Simulation summary

compound, symmetry, system, method, remark, calculated Eg [eV], observed
tetragonal ordered RbCl0.5Br0.5, P4/mmm, +1.5% (001) biaxial strain, GW (G0W0 from PBE), -, 6.4, -
α-AlF3, -, +2% (0001) biaxial strain, r2SCAN, -, 8.6, unstrained AlF3 (R-3c): band gap 11.0 eV (approximate value)
orthorhombic ordered In0.25Al0.75Sb0.5As0.5, Amm2, -, PBE0, -, 1.7, -
tetragonal HfSiSe, P4/nmm, -, r2SCAN, -, 0.0, -
InGaSe3, C2/m, -, PBE, -, 0.0, -
layered hexagonal AlN, -, initially P63/mmc, PBE0@PBE, -, 5.3, "AlN (wurtzite, P63mc): band gap 6.28 eV (300 K)"
tetragonal CaMnF4, I4/mcm, +1.2% (001) biaxial strain, PBEsol+U, -, 3.6, -
monoclinic Ti2TaVC4, C2/m, -, PW91, -, 0.0, -
high quartz (SiO2), -, -, PW91, -, 5.6, "SiO2 (quartz, P3121): band gap 9.0 eV (approximate)"
BaSnZr2O6, Pmm2, +0.5% biaxial strain in the (001) plane, PBE0@PBE, -, 4.8, -
tetragonal BaAg2GeS4, I-42m, +3% (001) biaxial strain, HSE06@PBE, -, 1.3, "BaAg2GeS4 (I-42m): optical gap 2.02 eV (at room temperature, by diffuse reflectance, on a polycrystalline sample)"
PbAs2O6, P-31m, -, GW (G0W0 from PBE), -, 4.2, -
trigonal ordered W0.5Mo0.5S1.75Te0.25, P3m1, +1.5% (0001) biaxial strain, LDA, doubtful: the gap is so narrow that the bands may be crossed or inverted, 0.0, -
HfSi2O6, C222, -, PBE0, -, 7.3, -
hexagonal-diamond Ge, P6_3/mmc, -, r2SCAN, doubtful: so small a gap may close between the k-points, 0.1, -
wurtzite LiBr, P63mc, -, GW (G0W0 from PBE), -, 7.3, "LiBr (NaCl structure, Fm-3m): band gap 7.6 eV"
rhombohedral ScBiSe2Te, R3m, -, B3LYP, -, 1.4, -
MgAl2S4, Fd-3m, -, HSE06, -, 3.5, "MgAl2S4 (Pnma): band gap 4.14 eV (single crystal, 300 K, optical energy gap)"
tetragonal SiGe2C, P-4m2, +1.5% axial strain in the [100] direction, PBEsol, -, 0.0, -
tetragonal SrPbZrSnO6, I-4, -, HSE06, -, 4.5, -
tetragonal YGe2TaO6, P4/mmm, -, HSE06@PBE, -, 2.0, -
rhombohedral Pb4HfO6, R-3c, -, optB86b-vdW, -, 1.6, -
monoclinic Sc3Al2InN6, C2/m, +3% (001) biaxial strain, r2SCAN, -, 1.2, -
tetragonal ordered Hf0.75Zr0.25O2, P-4m2, +1.6% (110) biaxial strain, HSE06@PBE, -, 6.4, -
Na3SbS4, I-43m, +4.5% shear strain between [001] and [110], HSE06@PBE, -, 3.0, -
hexagonal BeSc2P2S, P-6m2, -, GW (G0W0 from PBE), -, 1.4, -
tetragonal SrTiO3, -, -, r2SCAN, -, 2.3, "band gap 3.26 eV (perovskite, single crystal, 3 K, optical absorption)"
monoclinic Au3Zn3SnGe, Pm, -, PBEsol, -, 0.0, -
monoclinic SnGeSiO6, P2, -, LDA, -, 2.6, -
ScInSe3, -, sheet, LDA, -, 0.0, -
rutile TiO2, P42/mnm, +4.5% shear strain between [100] and [001], PBEsol, -, 1.8, "unstrained TiO2 (rutile, P42/mnm): band gap 3.0 eV"
tetragonal ordered Ba0.5Sr0.5TiO3, P4/mmm, -2% (110) biaxial strain, optB88-vdW, -, 1.8, "Ba0.5Sr0.5TiO3 (alloy, Pm-3m): optical gap 3.05 eV (film, spin-coated at 5500 rpm on Si(100), annealed 850 C, reflectance Tauc plot)"